{"formula": "S₃SeSn₂", "sg": "R-3m, No. 166", "xc": "PBEsol+D3(BJ)", "remark": "doubtful: it includes the strain energy of another functional's geometry", "mixing energy relative to SnS₂ and SnSe₂ in the Fd-3m structure [meV/atom]": 0.622}
{"formula": "NaSbTe₂", "sg": "R-3m, No. 166", "xc": "r2SCAN", "remark": "doubtful", "directionally averaged lattice thermal conductivity κ_L at 300 K [W/m-K]": 0.991, "κ_L perpendicular to c at 300 K [W/m-K]": 1.160, "isotropic average of the lattice thermal conductivity tensor at 300 K in the absence of isotopic disorder [W/m-K]": 0.994, "experiment": "NaSbTe2 (alloy, Fm-3m): thermal conductivity 0.75 W/(m K) (300 K)"}
{"formula": "SiPtO4", "sg": "I41md", "xc": "r2SCAN", "remark": "without LO-TO splitting", "highest-frequency Γ mode without LO–TO splitting [cm-1]": 913}
{"formula": "MgZrTiO₅ (magnesium zirconium titanium oxide)", "sg": "Cmc2₁, No. 36", "xc": "r2SCAN", "low-frequency dielectric constant": 20.6}
{"formula": "TiAs (titanium arsenide)", "sg": "P-6m2, No. 187", "case": "-3% equibiaxial strain in (0001)", "xc": "HSE12s", "calculated electronic band gap [eV]": 0.00, "experiment": "unstrained TiAs (P63/mmc): band gap 0 eV (metallic, no gap)"}
{"formula": "Ti₃P₄ (titanium phosphide)", "sg": "Pnma, No. 62", "xc": "r2SCAN", "lowest ω_opt(Γ) (< 0 if imaginary) [cm-1]": 61.10}
{"formula": "RbPtF₆ (rubidium platinum fluoride)", "sg": "R-3m, No. 166", "xc": "r2SCAN", "remark": "doubtful: the cell's symmetry or starting geometry may have kept it from a lower structure", "electronic density of states near the Fermi level (within about 0.2 eV) [states/eV per atom]": 1.491}
{"formula": "3R-NbS₂", "sg": "R3m, No. 160", "case": "[11-20]–[1-100] shear strain: +1.5%", "xc": "r2SCAN+D3(BJ)", "remark": "without LO-TO splitting", "highest-frequency Γ mode without LO–TO splitting [cm-1]": 392, "experiment": "unstrained NbS2 (3-layer polytype, R3m): highest zone-centre phonon 450 cm⁻¹ (Raman spectroscopy)"}
{"formula": "ScPtSn", "sg": "F-43m", "xc": "LDA", "calculated electronic band gap [eV]": 0.00}
{"formula": "CsBeAs (cesium beryllium arsenide)", "sg": "P-6m2, No. 187", "xc": "GW (G₀W₀@PBE)", "calculated electronic band gap [eV]": 1.53}
{"formula": "gahnite (Al₂O₄Zn)", "case": "-0.75% uniaxial strain parallel to [110]", "xc": "HSE06", "lowest ω_opt(Γ) (< 0 if imaginary) [cm-1]": 194.6}
{"formula": "Ti-Ir-Rh compound Ti₄IrRh", "sg": "P4/mmm, No. 123", "xc": "HSE06", "lowest ω_opt(Γ) (< 0 if imaginary) [cm-1]": 105.9}
{"formula": "P₂ScSi₂Zr", "sg": "P4mm, No. 99", "xc": "PET-MAD-S 1.6 (machine-learned potential)", "B_0 [GPa]": 106}
{"formula": "TlSe-type InGaTe2", "sg": "I4/mcm", "case": "+2% biaxial strain in the (110) plane, other dimensions held", "xc": "r2SCAN", "E_strain [meV/atom]": 4.847, "mean in-plane stress σ_∥ (positive = tensile) [GPa]": 1.195}
{"formula": "GeHf₂N", "sg": "P6₃/mmc, No. 194", "case": "+1.2% equibiaxial strain in (0001)", "xc": "HSE06", "remark": "doubtful", "E_strain [meV/atom]": 3.494}
{"formula": "Al₃As₂Ga₂P₃", "sg": "R3m, No. 160", "case": "+0.5% equibiaxial strain in (0001)", "xc": "r2SCAN+rVV10", "calculated electronic band gap [eV]": 1.54}
{"formula": "foordite Nb₂O₆Sn", "case": "-1.2% uniaxial strain parallel to [100]", "xc": "HSE06", "calculated smallest direct gap [eV]": 2.623}
{"formula": "BaCaW₂O₈ (barium calcium tungsten oxide)", "sg": "I-4m2, No. 119", "case": "in the unit cell of BaSrW₂O₈", "xc": "PBEsol", "calculated electronic band gap [eV]": 4.48}
{"formula": "S₄Se₂VZr₂", "sg": "C2/m, No. 12", "xc": "r2SCAN", "magnetic moment [μB per atom]": 0.11}
{"formula": "CCuNSe", "sg": "R3m, No. 160", "xc": "vdW-DF-cx", "remark": "without LO-TO splitting", "highest-frequency Γ mode without LO–TO splitting [cm-1]": 2132}
{"formula": "LaScSe₂ (lanthanum scandium selenide)", "sg": "R-3m, No. 166", "case": "in the unit cell of YScSe₂", "xc": "HISS", "electronic density of states near the Fermi level (within about 0.2 eV) [states/eV per atom]": 0.398, "average v_F [10⁵ m/s]": 7.389}
{"formula": "GeSi₄Sn", "sg": "P3m1, No. 156", "case": "-1.6% uniaxial strain parallel to [0001]", "xc": "PBEsol", "remark": "without LO-TO splitting", "highest-frequency Γ mode without LO–TO splitting [cm-1]": 489}
{"formula": "Ag2TeBr6", "sg": "R-3", "xc": "r2SCAN+D3(BJ)", "atomic volume [Å3/atom]": 29.2}
{"formula": "Hg₄ZnS₅ (mercury zinc sulfide)", "sg": "R3m, No. 160", "xc": "PBEsol", "atomic volume [Å3/atom]": 24.1}
{"formula": "Mg-Rh-Ir compound Mg₃Rh₂Ir", "sg": "Cmmm, No. 65", "xc": "PBEsol", "atomic volume [Å3/atom]": 14.7}
{"formula": "1T-PtS2", "sg": "P-3m1", "case": "+1.5% biaxial strain in the (10-10) plane", "xc": "r2SCAN+D3(BJ)", "atomic volume [Å3/atom]": 18.9, "experiment": "unstrained PtS2 (P-3m1): volume 18.26 Å³/atom (diffraction)"}
{"formula": "Cd₅S₃Se₃Zn", "sg": "R3, No. 146", "xc": "MACE-MPA-0 (machine-learned potential)", "B_0 [GPa]": 46}
{"formula": "Mg-La-Y compound MgLa₃Y₂", "sg": "P4/mmm, No. 123", "case": "+0.75% uniaxial strain parallel to [110]", "xc": "r2SCAN", "remark": "doubtful: it relaxed to a cell whose proportions differ from the given one's by over 8%", "lowest ω_opt(Γ) (< 0 if imaginary) [cm-1]": 47.30}
{"formula": "Nb-Ni-Co compound Nb₂Ni₃Co", "sg": "R-3m, No. 166", "case": "at a pressure of 5 GPa", "xc": "PBEsol", "volumetric strain [%]": -1.963}
{"formula": "W2IrCo", "sg": "P4/mmm", "xc": "HSEsol", "atomic volume [Å3/atom]": 13.5}
{"formula": "InGaAl3P5", "sg": "Imm2", "xc": "PBEsol", "lowest ω_opt(Γ) (< 0 if imaginary) [cm-1]": 63.67, "mean high-frequency relative permittivity": 9.249, "orientationally averaged refractive index in the long-wavelength limit": 3.041}
{"formula": "WSi₂ (tungsten silicide)", "sg": "Fddd, No. 70", "xc": "SevenNet-l3i5 (machine-learned potential)", "remark": "doubtful: it relaxed to a cell whose proportions differ from the given one's by over 8%", "largest normal-mode wavenumber at the simulation cell's Brillouin-zone center [cm-1]": 409.1}